Calculated properties

When Cs1 Fe1 S3 Y1 [#11] is calculated with r2SCAN+rVV10 shifted to the HSE06 gap, the lowest photon energy with direct absorption coefficient α_dir ≥ 10 μm⁻¹ is 2.24 eV and the α at 589 nm (direct transitions only) is 0.00 per μm.

We ran r²SCAN on S6 Y3 Zr1 [#148] and found that its shear modulus G is 23.9 GPa, its elastic modulus (E) is 64.4 GPa, its transverse contraction ratio is 0.35, its density ρ is 3.69 g/cm^3, its bulk modulus B is 70.6 GPa and its universal elastic anisotropy (A_U) is 0.27.

When Pt1 Rh2 Ti3 [#65] is calculated with r²SCAN, the relative change in magnetic moment per unit volumetric strain, (dM/M)/(dV/V) is 1.18 and the bulk modulus B is 205 GPa.

We ran r²SCAN on Al1 O12 Pu3 Tl2 [#12] and found that its conduction-band effective mass is 5.40 m_e.

When Cu2 Np1 Rb2 Te4 [#12] is calculated with r2SCAN+rVV10, the conduction-band effective mass is 2.90 m_e.

We ran r²SCAN on Ru1 Zn3 Zr4 [#123] and found that its unscreened free-electron (Drude) plasma energy is 2.25 eV, its minimum principal-axis bare plasma energy ħω_p,min is 2.16 eV, its lowest plasmon energy ħω_pl is 14.99 eV, its absorptance averaged over the solar spectrum in the opaque limit is 44 %, its visible transmittance T_vis at a film thickness of 10 nm is 19 % and its energy width ΔE of the hyperbolic window is 0.00 eV.

We ran r²SCAN on Co1 In1 Y4 [#15] and found that its V/N is 27 Å³/atom.

When PbCu3TeO7 [Pnma] is calculated with r²SCAN, the V/N is 12 Å³/atom. Experiment gives PbCu3TeO7 (Pnma) a volume of 12.23 Å³/atom (diffraction).

When Ir2 Sn3 Ti3 [#189] is calculated with r²SCAN, the reflectance (λ = 450 nm) is 50 %, the reflectance (λ = 550 nm) is 56 %, the reflectance (λ = 633 nm) is 57 % and the reflectance (λ = 650 nm) is 58 %.

When SrPt3Ag2 [P6/mmm] is calculated with r²SCAN, the real permittivity ε′ at 633 nm is -4.0 and the imaginary dielectric function ε_2(633 nm) is 26.

We ran r2SCAN+rVV10 on Cl6 K1 Rh1 Ru1 [#149] and found that its conduction-band effective mass is 7.00 m_e.

When F2 O4 Se1 Sr2 [#15] is calculated with r²SCAN, the elastic constant C46 is 9.3 GPa.